| formula | space group | system | theory | remark | result | observed |
|---|---|---|---|---|---|---|
| chalcopyrite N₂SiZn | - | - | WC | - | directional harmonic mean hole mass ⟨1/m_h*⟩⁻¹ 1.146 m_e | - |
| Cr2MoSi | Ama2 | - | DFT-r2SCAN | doubtful | ΔE_mix vs. Pm-3n Mo₃Si and Pm-3n Cr₃Si 58.60 meV per atom | - |
| In3Al2As5 | R3m | +4.5% uniaxial strain along [0001] | vdW-DF3-opt1 | - | E_strain 15.79 meV per atom; uniaxial stress σ (positive in tension) 4.309 GPa | - |
| CdCs₂F₆K | C2/m, monoclinic | - | DFT-PBEsol | - | V/N 19.8 Å³/atom | - |
| Mg2CdSc6Zn3 | Cmmm | - | PET-OMat-S (machine-learned potential) | - | softest optical mode frequency at q = 0 (negative if unstable) 69.73 cm^-1 | - |
| Ti4Ni4In2BiSb | I-4 | - | HSEsol | - | softest optical mode frequency at q = 0 (negative if unstable) 94.29 cm^-1 | - |
| AuNa₅O₂Te | P4/mmm, tetragonal | - | TASK | - | CBM effective mass 0.81 m_e | - |
| spinel CdGa₂O₄ | Fd-3m, cubic | - | DFT-r2SCAN | - | theoretical band gap 2.30 eV | band gap = 3.5 eV (powder, diffuse reflectance) |